DFT results

Fe6PtNi5 (Cmmm), neutral Fe vacancy (next to 4 Fe, 7 Ni and 1 Pt), 36-atom cell / PBEsol / density of electronic states g(E) within roughly 0.4 eV on either side of the Fermi level: 0.895 states/eV per atom / electron spin polarization in an energy window around E$_{F}$: -30.33 % / total spin moment per cell: 55.23 μB / maximum site-projected spin moment: 2.820 μB
Ba$_{2}$NiZn (R3m), (11-20) surface plane, d$_{slab}$ = 6.5 Å / HSE06 / work function φ: 2.48 eV
Ba$_{3}$As$_{2}$O$_{2}$Se$_{6}$ (P-3m1) / B3LYP / calculated band gap: 1.94 eV
Ti$_{2}$NbGe$_{2}$ (P4/mbm), (100) surface plane, d$_{slab}$ = 6.8 Å / r2SCAN+D3(BJ) / work function φ: 4.08 eV
Rh$_{3}$Al$_{4}$ (R-3m), neutral Rh vacancy (V$_{\mathrm{Rh}}$) (11-fold site), 28-site supercell, μ_Rh at the Rh-rich limit / HSE06 (remark: doubtful: it includes the strain energy of another functional's geometry) / ΔE$_{f}$: 2.38 eV
NbTaW7 (Fmm2) / MACE-MPA-0 (machine-learned potential) / bulk modulus B$_{0}$: 341 GPa
FeIr$_{2}$ (C2/m), (100) surface plane, d$_{slab}$ = 9.3 Å / PBEsol (remark: not the ground state) / net magnetization: 0.83 μB per atom
Ge$_{2}$PtSe$_{2}$Te$_{2}$, two-dimensional crystal / PBEsol / EA: 4.64 eV
MgZn$_{4}$O$_{5}$ (Immm), (010) surface plane, d$_{slab}$ = 8.5 Å / r2SCAN / calculated band gap: 1.80 eV [experiment: Mg0.2Zn0.8O (wurtzite, P63mc): band gap 3.58 eV (film, 300 K, UV-Vis transmittance and reflectance)]
Mo$_{2}$CoNi$_{4}$Cu (P4/mmm) / PBEsol+DMFT / largest long-lived d-shell local moment in the paramagnetic state: 0.856 μB / maximum equal-time d-shell moment: 1.968 μB / mass enhancement m*/m: 1.507
Sn$_{3}$Ge$_{3}$Si$_{8}$ (P1), neutral Sn self-interstitial (Sn$_{\mathrm{i}}$), 42-atom simulation cell, with respect to the elemental phases / r2SCAN (remark: doubtful: it includes the strain energy of another functional's geometry) / ΔE$_{f}$: 3.84 eV
LaRhSn2 (Cmcm), (100) surface, 6.8 Å film / HSE12s (remark: doubtful: it includes the strain energy of another functional's geometry) / γ$_{surf}$: 1.18 J/m²